crystal  symmetry  case  theory  remark  result  experiment
WZr₂SnS₈ (tungsten zirconium tin sulfide)  #12  -  TPSS  doubtful: it includes the strain energy of another functional's geometry  formation energy -0.96 eV per atom  -
4H-carborundum  -  (0001)-plane biaxial strain: +1.2%  PBE  without LO-TO splitting  highest zone-center phonon 883 cm⁻¹  unstrained SiC (3C (zinc blende), F-43m): highest zone-centre phonon = 797.5 cm⁻¹ (292 K, FTIR reflectance)
InCu₃O₂ (indium copper oxide)  #166  (0001)-plane biaxial strain: -1.6%  PBEsol  -  volume 15.2 Å³ per atom  -
AgCuCl₂ (silver copper chloride)  #156  (0001)-plane biaxial strain: +1.2%  MACE-MPA-0+D3(BJ) (machine-learned potential)  without LO-TO splitting  highest zone-center phonon 253 cm⁻¹  -
intermetallic Fe₄Co₅Ni  #65  -  PBEsol  -  density of states within about 0.2 eV of the Fermi level 0.984 states/eV per atom; spin polarisation near the Fermi level -63.12 %; largest spin moment on one atom 2.560 μB  -
Cs₂AuBiBr₆ (cesium gold bismuth bromide)  #123  pressure: 1 GPa  WC  -  volume 35.1 Å³ per atom  -
InNbO4  P-4m2  at 2 GPa  LDA  -  calculated smallest direct gap 2.347 eV  -
Mn₂V₄Si₃Ge₂  #72  -  PBE  -  magnetic moment 0.46 μB per atom  -
MnFePdNi5  Immm  +2.4% biaxial strain in the (010) plane  PBEsol  -  volume 11.7 Å³ per atom  -
Zn₃SiTe  #47  -  LDA (VWN)  -  density of states within about 0.2 eV of the Fermi level 0.286 states/eV per atom  -
TiVMoN₃ (titanium vanadium molybdenum nitride)  #156  -  PBEsol  -  lattice constant a 2.920 Å; lattice constant c 7.471 Å; density 7.127 g/cm³; mean distance to the nearest neighbour 2.071 Å; shortest distance from V to its first shell of neighbours 2.015 Å; longest distance from V to its first shell of neighbours 2.092 Å  -
intermetallic MoAg  #65  -  LDA  doubtful: it includes the strain energy of another functional's geometry  formation energy 0.44 eV per atom  -
TiWN₂ (titanium tungsten nitride)  #166  pressure: 4.5 GPa  PBEsol  -  density of states within about 0.2 eV of the Fermi level 0.529 states/eV per atom  -
HfWTi₂O₈ (hafnium tungsten titanium oxide)  #65  uniaxially strained by -3% along [100]  r2SCAN  -  volume 11.0 Å³ per atom  -
Cd₃SnTe₄ (cadmium tin telluride)  #221  -  LDA  -  density of states within about 0.2 eV of the Fermi level 0.217 states/eV per atom  -
ordered Sn₀.₅Ge₀.₅Se  #31  -  rev-vdW-DF2  -  volume 25.3 Å³ per atom  -